HSE predicts that HgV₂O₆ [#38] has a cell volume per atom of 17.7 Å³/atom. Experimentally, HgV2O6 (Pbca) has a volume of 11.81 Å³/atom (diffraction).
HSE12 predicts that CuAgHgSnSe4 [I-4] has an electron band mass of 0.07 m₀.
r²SCAN predicts that HfRu₂B₂ [#139] has a lowest ω_opt(Γ) (< 0 if imaginary) of 119.6 1/cm.
HSE gives ordered BaS₀.₅Se₀.₅ [#166] a calculated E_g^dir of 3.146 eV.
GGA-PBEsol gives NaBeAs [#187] an electron band mass of 0.38 m₀.
r²SCAN predicts that Cs₂HgClBr₃ [#71] (remark: without LO-TO splitting) has an ω_max(Γ) of 178 1/cm.
GGA-PBEsol predicts that LiSrP [#187] has a cell volume per atom of 21.8 Å³/atom.
WC gives Ti₃Sn [#221] (uniaxial [111] strain of -0.5%) (remark: doubtful) an average band velocity magnitude at E_F of 1.850 10⁵ m/s.
HSE predicts that Ba₂LaTaO₆ [#12] has a d_min(La–first shell) of 2.382 Å and a longest La bond length in the first coordination shell of 2.391 Å.
r²SCAN gives Y₅AlSb₆ [#146] a formation energy of -0.92 eV atom⁻¹.
HSE gives rock-salt TiN [Fm-3m] (-1.2% biaxial strain in the (111) plane) a cell volume per atom of 9.2 Å³/atom. As measured, unstrained TiN (Fm-3m) has a volume of 9.51 Å³/atom (diffraction).
r²SCAN gives ordered Mg₀.₅Hg₀.₅Te [#115] a cell volume per atom of 34.6 Å³/atom.
r2SCAN+D3(BJ) gives PoCl [#12] (remark: without LO-TO splitting) an ω_max(Γ) of 256 1/cm.
MACE-MPA-0 (machine-learned potential) predicts that Cd₃In₂GaBi₃S₃ [#8] has a lowest ω_opt(Γ) (< 0 if imaginary) of 37.42 1/cm.
r²SCAN predicts that Cd₂Zn₅Se₇ [#160] has a cell volume per atom of 24.4 Å³/atom.
GGA-PBEsol gives MgGe2O5 [Cmcm] (remark: without LO-TO splitting) an ω_max(Γ) of 838 1/cm.